[HSE06] rock-salt gallium phosphide: calculated E_gap = 0.00 eV [expt.: GaP (F-43m): band gap = 2.25 eV (p-type)]
[PBE] Zn2GeSiN4 (space group Pc), +1% biaxial strain in the (100) plane: direction-averaged hole mass mh (harmonic mean) = 0.706 mₑ, elastic strain energy = 2.381 meV atom⁻¹, mean in-plane stress (negative in compression) = 3.872 GPa
[LDA] ZnSnO2 (space group P21/m): softest optical mode frequency at q = 0 (negative if unstable) = 67.53 cm^-1
[r²SCAN] fluorite-type nickel disilicide: bulk elastic modulus = 164 GPa
[PBE0@PBE] BiSb3Se6, nanosheet: calculated E_gap = 1.65 eV
[PW91] FeCo3 (space group P4/mmm), +2% biaxial strain in the (100) plane: magnetic moment = 1.90 μB/atom
[PET-OMat-S (machine-learned potential)] AgCrS2 (silver chromium disulfide) (space group R3m), +2% uniaxial strain along [0001]: elastic strain energy = 2.428 meV atom⁻¹, uniaxial stress (+ tensile, − compressive) = 2.105 GPa
[SevenNet-l3i5 (machine-learned potential)] Sr3Si2Sb4 (space group C2/c): formation energy per atom = -0.59 eV atom⁻¹
[PBE0@PBE] cubic BaZrO3 (space group Pm-3m), +1.6% uniaxial strain along [111]: calculated Eg^dir = 5.919 eV [expt.: unstrained BaZrO3 (cubic perovskite, Pm-3m): smallest direct gap = 4.89 eV (UV-visible transmittance)]
[r²SCAN] GeC (space group Pm): a-axis length = 5.094 Å, lattice parameter b = 2.802 Å, lattice constant c = 10.54 Å, density = 5.607 g cm⁻³, average nearest-neighbor distance ⟨dNN⟩ = 1.798 Å, β (conventional cell) = 91.38 deg
[PBE+D3(BJ)] GaB5N4P2 (space group Amm2): formation energy per atom = -0.25 eV atom⁻¹
[PBEsol] ordered PdSe0.75S1.25 (space group R3), +3% biaxial strain in the (10-10) plane (remark: doubtful: the average over energy may be far from the value at the Fermi level itself, and can even change the other way): density of states within about 0.4 eV of the Fermi energy = 0.567 states/eV per atom